crystal  symmetry  system  lab value  theory  remark  result
NaK2RbBr4  No. 10  -  -  DFT-HSE06  -  calculated band gap 5.33 eV
PtS  No. 84  +1.5% biaxial strain in the (001) plane  unstrained PtS (P42/mmc): volume = 18.36 Å³/atom (diffraction)  DFT-r2SCAN  -  volume 17.5 Å³ per atom
AgFr2AsCl6  No. 225  +1.2% biaxial strain in the (001) plane  -  DFT-PBEsol  -  lowest optical phonon at the zone centre (negative if imaginary) 38.32 cm⁻¹; mean electronic relative permittivity 5.302; long-wavelength refractive index (mean over directions) 2.303; birefringence (extraordinary less ordinary index) 0.057
GaCo2Zn  No. 225  -  -  HISS  without LO-TO splitting  highest zone-center phonon frequency 270 cm⁻¹
SrAuZn2Sn  I4mm  -  -  DFT (LDA)  -  density of states within about 0.2 eV of the Fermi level 0.373 states/eV per atom
ScBr2I  No. 194  -  -  DFT-r2SCAN  -  density 4.189 g/cm³; mean distance to the nearest neighbour 2.953 Å; lattice constant a 3.708 Å; lattice constant c 22.08 Å; mean distance from the Sc site to its 6 nearest neighbours 2.702 Å
Al7GaN8  No. 65  +1% biaxial strain in the (001) plane  -  HSE06+BSE  -  refractive index at 589 nm with excitons 2.374
Pt2ZrHfS6Se2  No. 8  -  -  revTPSS  -  calculated band gap 0.40 eV
TiNBr  No. 166  -3% uniaxial strain along [11-20], other dimensions held  -  DD-RSH-CAM  -  calculated smallest direct gap 2.650 eV
CoAgCuBr4  No. 82  +3% uniaxial strain along [110], other dimensions held  -  DFT-HSE06  -  lowest optical phonon at the zone centre (negative if imaginary) 36.02 cm⁻¹
BaAuMg2Si  I4mm  -  -  DFT-HSE06  -  calculated band gap 0.00 eV
Bi4Ga3InS4  No. 1  -  -  r2SCAN+D3(BJ)  -  mean electron effective mass 0.34 electron masses
Ti2Si5C7  No. 160  -  -  PET-OMat-S+D3(BJ) (machine-learned potential)  -  volume 11.0 Å³ per atom
InCu2LaO4  No. 164  -3% biaxial strain in the (0001) plane  -  AM05  -  energy relative to the unstrained cell 14.54 meV/atom; mean in-plane stress, positive in tension -4.775 GPa
PbRh5CoMo  No. 47  on the lattice of MoCoRh5Ga  -  DFT-HSE06  -  calculated band gap 0.00 eV
Pb2NiF6  P-3  on the lattice of Sn2NiF6  -  DFT (LDA)  -  net magnetic moment 0.22 μB per atom
Mg3HgS4  P-43m  -  -  DFT-PBEsol  -  Poisson's ratio (Hill average) 0.365; longitudinal speed of sound in a polycrystal 4.771 km/s; transverse speed of sound in a polycrystal 2.203 km/s; elastic Debye temperature 259.1 K
PbMnLa  No. 129  -  -  DFT-PBEsol  not the ground state; without LO-TO splitting  highest zone-center phonon frequency 158 cm⁻¹
GaCu6Hf  No. 123  -  -  DFT-HSE06  doubtful: it includes the strain energy of another functional's geometry  formation energy 0.01 eV per atom
HfHgF6  No. 148  -  -  DFT-r2SCAN  doubtful: it relaxed to a cell whose proportions differ from the given one's by over 8%  lowest optical phonon at the zone centre (negative if imaginary) 77.68 cm⁻¹; mean electronic relative permittivity 2.401; long-wavelength refractive index (mean over directions) 1.550; birefringence (extraordinary less ordinary index) 0.041
ThLiNTe  No. 166  -  -  PET-MAD-S 1.6 (machine-learned potential)  -  bulk modulus 62 GPa
cubic SnO2  No. 205  -  SnO2 (tetragonal): band gap = 3.6 eV (bulk value)  DFT-r2SCAN  -  calculated band gap 1.59 eV
Ta2WCN2  Pm  -  -  MS-PBEl  -  formation energy -0.51 eV per atom
AlGa2In3As6  No. 21  -  -  PET-OMAD-S (machine-learned potential)  -  lowest optical phonon at the zone centre (negative if imaginary) 52.64 cm⁻¹; mean lattice thermal conductivity at 300 K 12.80 W/(m K); mean lattice thermal conductivity at 300 K with a single isotope of each element 12.84 W/(m K)